DFT results

Crystal	Space group	Method	Heat of formation [eV atom⁻¹]	observed
Cs$_2$V$_4$O$_9$	I-42d, No. 122	r2SCAN+U	-2.48	-
Cu2MoS4	I-42m	GGA-PBE	-0.47	-
ThIr$_2$In	P6$_3$/mmc, No. 194	r²SCAN	-0.65	-
potassium monoferrite	P2$_1$2$_1$2$_1$, No. 19	r2SCAN+U	-1.80	KFeO2 (Pbca): formation enthalpy -691 kJ/mol (298 K, thermochemical tables)
Ba5PdAlPb	Fmmm	r²SCAN	-0.47	-
lithium aluminum hexafluoride	P-31m, No. 162	r2SCAN+U	-3.44	Li3AlF6 (B): formation enthalpy -808.7 kcal/mol, or -3.507 eV/atom (298 K)
La$_2$CeNiO$_6$	P4/mmm, No. 123	GGA-PBE	-2.86	-
Li$_2$MgZrO$_4$	I-4m2, No. 119	r²SCAN	-2.95	-
CrO	P42/m	r2SCAN+U	-1.83	-
Cs$_2$P$_4$O$_{11}$	C2, No. 5	r²SCAN	-2.31	-
Cu$_3$Co$_3$O$_8$	P-4m2, No. 115	r2SCAN+U	-1.00	-
GdCo$_4$B	P6/mmm, No. 191	r²SCAN	-0.19	-
ZrMn	P4/mmm, No. 123	r²SCAN	0.00	-
SrRuOsO$_6$	P312, No. 149	r²SCAN	-1.68	-
CsRbAt2	I41/amd	r²SCAN	-1.56	-
cobaltous fluoride	I-42d, No. 122	r2SCAN+U	-2.11	CoF2 (tetragonal, P42/mnm): formation enthalpy -666 kJ/mol
Np$_2$Ti	P6/mmm, No. 191	r²SCAN	0.01	-
L10 CrPd	-	GGA-PBE	-0.03	-
K$_2$PdRuO$_6$	Imma, No. 74	r²SCAN	-1.07	-
Cd$_2$As$_3$I	C2/c, No. 15	r²SCAN	-0.30	-
manganous oxide	P6$_3$/m, No. 176	r2SCAN+U	-1.87	MnO (Fm-3m): formation enthalpy -385.2 kJ/mol (powder, tabulated thermochemical value)
Sr$_2$Cu$_3$O$_5$	Immm, No. 71	r²SCAN	-1.66	-
TaNb$_3$Be$_2$B$_2$	Pmm2, No. 25	r²SCAN	-0.51	-
Rb3Rh	Fm-3m	r2SCANh	0.63	-
CsCrCoP$_2$	I-4m2, No. 119	r²SCAN	-0.54	-
Zn$_2$BPN$_4$	I-4, No. 82	r2SCAN+rVV10	-0.73	-
ZrTa4C5	R-3m	GGA-PBE	-0.67	-
NaNi$_4$O$_4$F	I4/mmm, No. 139	r2SCAN+rVV10	-1.49	-
HfCoH3	Cmcm	r²SCAN	-0.40	-
AgAlS2	Pmn21	HSE	-0.74	-
KLi$_2$Sb	Fm-3m, No. 225	r²SCAN	-0.63	-
lithium orthotitanate	I4$_1$/a, No. 88	r²SCAN	-2.48	-